crystal	symmetry	theory	remark	result	expt.
CsKScBiTe4	P2/m	DFT (PBEsol)	-	volume per atom 36 Å³/atom	-
PbSi6C7	I-4m2	rev-vdW-DF2	-	effective mass of electrons 0.33 m_0	-
GaAl3As2Sb2	P3m1	HSE06 hybrid DFT	-	calculated E_gap 0.4 eV	-
ZnCd2HgS3Se	Pm	HSE12s	-	ΘD (elastic) 221.6 K	-
InSb	P42/mnm	DFT (PBEsol)	-	bulk modulus B 39 GPa	InSb (zincblende, F-43m): bulk modulus = 47 GPa
ordered Mg0.5Hg0.5Te	P-4m2	AFQMC	-	cohesive energy (E_coh) 2.359 eV atom⁻¹	-
stibnite Sb2S3	Pnma	r²SCAN+D3(BJ)	-	a 11.46 Å; lattice parameter b 3.837 Å; c lattice constant 11.20 Å; volumetric mass density 4.584 g/cc; average nearest-neighbor distance 2.502 Å; minimum first-shell coordination distance d_min of Sb 2.463 Å	a = 11.305, b = 3.836, c = 11.223 Å (225 K, diffraction, on the paper's own axes), density = 4.6 g/cm³ (black, 298 K)
TiSeTe	P-3m1	r²SCAN+rVV10	without LO-TO splitting	highest phonon wavenumber at q = 0 (without LO–TO splitting) 307 cm-1	-